Calculated properties

Within PW91, corundum-type V2O3 (space group R-3c) is found to have a highest spin magnetic moment among all atomic sites of 0.957 μB. Experiment gives V2O3 (R-3c) an ordered moment of 1.2 μB (for V). Sc₃RuIr₂P₃ (space group Amm2) (-1% biaxial strain in the (010) plane) was studied in PET-OMAD-S (machine-learned potential), where its volume per atom equals 15 Å³ per atom. Within PBEsol, ZrS2 (space group P21/c) (+1.5% uniaxial strain along [001], other dimensions held) is found to have an electron band mass of 0.55 mₑ. Y₄PS₃ (space group Pm3̄m) was studied in PBEsol, where its incompressibility equals 103 GPa. ZrWMo₂N₄ (space group P2/m) (at 4.5 GPa) was studied in AM05, where its computed E_gap equals 0.0 eV. Y₂HfTiO₇ (space group Cm) (-3% biaxial strain in the (010) plane, other dimensions held) was studied in GW (G₀W₀@PBE), where its computed E_gap equals 6.1 eV. Within PBE+D3, Al2AsSb (space group R3m) (-0.8% biaxial strain in the (0001) plane) is found to have a computed Eg (direct) of 0.400 eV. CdHgSeTe (space group P3m1) (+6.75% shear strain between [0001] and [11-20]) was studied in PET-OMat-S (machine-learned potential), where its strain energy equals 5.235 meV per atom and its tangential stress equals 0.730 GPa. tetragonal PbTiO₃ (space group P4mm) (+3% uniaxial strain along [100], other dimensions held) was studied in GW (G₀W₀@PBEsol), where its computed Eg (direct) equals 4.582 eV. In₂AlN₃ (space group P3m1) was studied in r2SCAN, where its computed Eg (direct) equals 0.487 eV. Within HSE03, Hf₂ZrO₆ (space group P3̄m1) (on the lattice of Hf2TiO6) is found to have a computed E_gap of 5.1 eV. WCo₃ (space group Pmmm) (no spin) was studied in PBEsol, where its near-Fermi-level density of states (DOS, window half-width ≈ 0.4 eV) equals 1.426 states/eV per atom and its energy relative to the ferromagnetically initialized state equals 34.33 meV per Co atom. Within LDA, pyrite-type PtP₂ (space group Pa3̄) (remark: doubtful) is found to have an electron band mass of 0.23 mₑ. Within PBEsol, NbZr₂MoB₈ (space group Pmmm) is found to have a volume per atom of 9 Å³ per atom. W₄CS (space group I4̄m2) was studied in PBE, where its near-Fermi-level density of states (DOS, window half-width ≈ 0.2 eV) equals 0.611 states/eV per atom. Within PBE, a nanosheet of VSeTe is found to have a VBM depth below vacuum of 5.2 eV. Cu₂SeTe (space group P6̄m2) was studied in PBEsol (remark: without LO-TO splitting), where its ω_max(Γ) equals 189 cm-1. SrAl2SnO6 (space group I-42m) was studied in MACE-MPA-0 (machine-learned potential), where its volume per atom equals 11 Å³ per atom. fluorite-type NiSi₂ (at 12 GPa) was studied in PBE, where its volume per atom equals 13 Å³ per atom. In the lab, NiSi2 (Fm-3m) at ambient pressure shows a volume of 13.17 Å³/atom (diffraction). Sn₂HfS₆ (space group P3̄m1) (-3% biaxial strain in the (0001) plane) was studied in PBE+D3(BJ), where its volume per atom equals 21 Å³ per atom. L12 PdCu₃ (-4.5% biaxial strain in the (001) plane, other dimensions held) was studied in PET-MAD-S 1.6 (machine-learned potential), where its strain energy equals 57.06 meV per atom and its average in-plane normal stress (+ tensile, − compressive) equals -18.99 GPa. Within MACE-MPA-0 (machine-learned potential), ReO₃ (space group P6₃22) (-1.5% biaxial strain in the (0001) plane) is found to have a strain energy of 4.255 meV per atom and an average in-plane normal stress (+ tensile, − compressive) of -3.805 GPa. A nanosheet of H₄MgCdO₄ (+4% biaxial strain in its plane) was studied in r2SCAN, where its electron affinity χ equals 1.4 eV. Within MACE-MPA-0 (machine-learned potential), In₂BAs₃ (space group P3m1) (-1% uniaxial strain along [0001]) is found to have a strain energy of 0.737 meV per atom and a uniaxial tensile stress (negative in compression) of -0.970 GPa.